{"formula": "AlGd2O6Ti", "sg": "P4/mmm", "xc": "SevenNet-l3i5 (machine-learned potential)", "shear modulus (VRH average) [GPa]": 84.67, "E_Hill [GPa]": 222.3, "elastic stiffness coefficient c11 [GPa]": 316.1, "elastic stiffness coefficient c12 [GPa]": 158.6, "elastic stiffness coefficient c13 [GPa]": 118.3, "elastic stiffness coefficient c33 [GPa]": 357.7}
{"formula": "CsGaTe2", "sg": "C2/c", "case": "(010) plane strained biaxially by -1%", "xc": "GGA-PBEsol", "maximum first-shell Ga–neighbour separation r_max [Å]": 2.648, "(010) out-of-plane strain [%]": 1.016}
{"formula": "MoSe4Zr", "sg": "P-6m2", "xc": "rev-vdW-DF2", "mass density [g/cm^3]": 6.118, "mean nearest-neighbor separation [Å]": 2.623, "unit-cell parameter a [Å]": 3.489, "unit-cell parameter c [Å]": 12.95, "average of the 3 shortest interatomic distances from the Se site [Å]": 2.623}
{"formula": "Cu2O", "sg": "Pn-3m", "case": "at 2 GPa", "xc": "PBE+U", "mean atomic volume [Å3/atom]": 13.7, "observed": "Cu2O (Pn-3m) at ambient pressure: volume = 12.96 Å³/atom (diffraction)"}
{"formula": "AlO3Y", "sg": "R-3c", "xc": "GGA-PBEsol", "electron band mass [m₀]": 1.06}
{"formula": "As4Si3", "sg": "P6_3/m", "xc": "GGA-PBE", "mass density [g/cm^3]": 3.567, "mean nearest-neighbor separation [Å]": 2.406, "unit-cell parameter a [Å]": 10.23, "unit-cell parameter c [Å]": 3.945, "average of the 3 shortest interatomic distances from the As site [Å]": 2.419}
{"formula": "AgCoNi", "sg": "P3m1", "xc": "r2SCAN meta-GGA", "remark": "doubtful", "calculated band-gap energy [eV]": 0.00}
{"formula": "Ga3PAs2", "sg": "Cm", "case": "-1% uniaxial strain along [010]", "xc": "GLLB-SC", "calculated band-gap energy [eV]": 1.16}
{"formula": "VSe", "sg": "Cmcm", "case": "+3% biaxial strain in the (001) plane, other dimensions held", "xc": "GGA-PBEsol", "net magnetic moment μ [Bohr magnetons per atom]": 0.00}
{"formula": "BrGePPb", "sg": "Pmn2_1", "xc": "rev-vdW-DF2", "mean atomic volume [Å3/atom]": 25.6}
{"formula": "Ba3O9Ti2Zr", "sg": "Pmm2", "case": "at 5 GPa", "xc": "GGA-PBEsol", "remark": "doubtful", "hole effective mass (harmonic mean over directions) [m₀]": 1.247}
{"formula": "Ge3Si7Sn2", "sg": "Cm", "case": "uniaxial [001] strain of -1.5%", "xc": "PET-MAD-S 1.6 (machine-learned potential)", "mean atomic volume [Å3/atom]": 22.7}